Calculated properties

When BeO (P63mc) is measured, the volume is 6.90 Å³/atom (diffraction).
Q: What does PET-OMAD-S (machine-learned potential) give for BeO (Fm-3m)?
A: The volume per atom is 6 Å^3/atom.